Computed values

DFT (PBEsol) gives the neutral Ge self-interstitial in Ge (P-3m1, No. 164) (36-atom supercell at +1.5% equibiaxial strain parallel to (0001), pure elements as reservoirs) a formation enthalpy of 2.1 eV. DFT (PBEsol) gives rhombohedral Sb(11-20) (R-3m, No. 166) (6.5-Å-thick slab) a valence band maximum below the vacuum level of 4.6 eV. r2SCAN meta-GGA gives ZrWSi2(010) (Pmc2_1, No. 26) (10.0-Å-thick slab) a surface energy per unit area of 1.9 J m⁻². DFT (PBE) predicts that alpha-AlLiO2 (R-3m, No. 166) has a modulus of rigidity (Hill average) of 98.96 GPa, a Young's modulus (Voigt–Reuss–Hill average) of 240.7 GPa, a second-order elastic constant C11 of 393.9 GPa, a second-order elastic constant C12 of 86.29 GPa, a second-order elastic constant C13 of 26.59 GPa and a second-order elastic constant C33 of 251.7 GPa. DFT-LDA gives a sheet of 2H-TaS2 (P63/mmc) (2 layers) a workfunction of 6.2 eV. Measurements on TaS2 (P63/mmc) find a work function of 5.6 eV. DFT (PBE) predicts that Zr3CN2 (P-3m1, No. 164) has a DOS within ~0.4 eV of EF of 0.302 states/eV per atom. DFT-LDA gives the (111) surface of cubic K2PtBr6 (Fm-3m) (5.8 Å film) a valence band maximum below the vacuum level of 6.4 eV. r2SCAN+D3(BJ) predicts that a neutral Mg-on-Zn antisite in Mg2ZnO3 (P-3m1) (48-atom cell, from the pure elements) (remark: doubtful: it includes the strain energy of another functional's geometry) has a formation enthalpy of -3.0 eV.